Mg3Co2Mn (P4/mmm, #123) by DFT-r2SCAN -> net magnetization 1.22 Bohr magnetons per atom
Zn6Pd2Cr (C2/m, #12), lattice fixed to that of CrPd2Au6 by vdW-DF-C09 -> net magnetization 0.45 Bohr magnetons per atom
CoCuAs (P4/nmm) by DFT-HSE06 -> net magnetization 0.53 Bohr magnetons per atom
Mn2GeSe4 (I-42m, #121), -0.8% uniaxial deformation along [001] by DFT (LDA) -> net magnetization 0.00 Bohr magnetons per atom
MnTaGe (P-62m, #189) by DFT-r2SCAN -> net magnetization 0.89 Bohr magnetons per atom
VYOSe2 (C2/m, #12), spins antiparallel between neighbouring (001) planes by DFT-HSE06 -> net magnetization 0.00 Bohr magnetons per atom
Al5Fe6Mn (Cmmm, #65) by DFT-r2SCAN -> net magnetization 0.99 Bohr magnetons per atom
Fe2MnSi (Fm-3m, #225), +1.5% isotropic strain within the (001) plane by DFT (LDA) -> net magnetization 0.75 Bohr magnetons per atom; vs experimental value: unstrained Fe2MnSi (Fm-3m): saturation moment per atom = 0.525 μB (magnetization)
AlNiCl6 (C2/m, #12), +1.5% isotropic strain within the (100) plane by optPBE-vdW -> net magnetization 0.12 Bohr magnetons per atom
CoFe5MnGe (P2/m, #10), +3% biaxial strain in (100), no Poisson relaxation by DFT-HSE06 -> net magnetization 2.55 Bohr magnetons per atom
Ni3Pt (I4/mmm, #139), ferromagnetic by DFT (LDA) -> net magnetization 0.55 Bohr magnetons per atom; vs experimental value: Ni0.75Pt0.25 (alloy): saturation moment per atom = 0.44 μB
NiV6P (Pm-3, #200) by DFT-r2SCAN -> net magnetization 0.39 Bohr magnetons per atom
Ni8AgAu3 (P-6m2) by optPBE-vdW -> net magnetization 0.28 Bohr magnetons per atom
Ir2UGe2 (I4/mmm, #139), +3% isotropic strain within the (001) plane by PBEsol+SOC (remark: not the ground state; doubtful) -> net magnetization 0.32 Bohr magnetons per atom
MoCuSr3O6 (C2/c, #15) by DFT-HSE06 -> net magnetization 0.09 Bohr magnetons per atom
PuKCO5 (P63/mmc, #194) by mBEEF -> net magnetization 0.38 Bohr magnetons per atom
CrTiMo2N4 (Imma, #74) by DFT-HSE06 (remark: doubtful) -> net magnetization 0.33 Bohr magnetons per atom
Ga4Co5Fe (P4/mmm, #123), +0.8% isotropic strain within the (100) plane by DFT-r2SCAN -> net magnetization 0.62 Bohr magnetons per atom
NiCuAg2Co2 (C2/m, #12) by HSEsol -> net magnetization 0.80 Bohr magnetons per atom
CoV2 (P-3m1, #164) by DFT (LDA) -> net magnetization 0.28 Bohr magnetons per atom
Pd2Mn (Pnma, #62) by TM -> net magnetization 0.00 Bohr magnetons per atom
NiMoNb2 (Fm-3m, #225), lattice fixed to that of Nb2MoRu by DFT-PBEsol -> net magnetization 0.00 Bohr magnetons per atom
ZrCo5 (F-43m) by OFR2 -> net magnetization 1.11 Bohr magnetons per atom
Ni5Fe3Mn2 (P4/mmm, #123) by DFT-r2SCAN (remark: doubtful: it relaxed to a cell whose proportions differ from the given one's by over 8%) -> net magnetization 1.99 Bohr magnetons per atom
Ni2NpSi2 (I4/mmm, #139) by HLE17 -> net magnetization 0.01 Bohr magnetons per atom
CuPt4Mn3 (P4/mmm, #123) by DFT-PBEsol (remark: not the ground state) -> net magnetization 1.54 Bohr magnetons per atom
AuZnTi (I4mm, #107) by DFT (LDA) -> net magnetization 0.00 Bohr magnetons per atom
MnScAsO (P4/nmm, #129), moments alternating up-down-up-down by DFT-r2SCAN -> net magnetization 0.00 Bohr magnetons per atom
BiNi4Ag4 (I4/mmm, #139) by DFT-r2SCAN -> net magnetization 0.25 Bohr magnetons per atom
Mn2LaSiN (Cmcm, #63), -1.5% uniaxial deformation along [100] by DFT-PBEsol -> net magnetization 0.00 Bohr magnetons per atom
InCo2Lu (Pmma, #51) by EV93 -> net magnetization 0.68 Bohr magnetons per atom
Sc2CrAu9 (P4/mmm) by AM05 -> net magnetization 0.39 Bohr magnetons per atom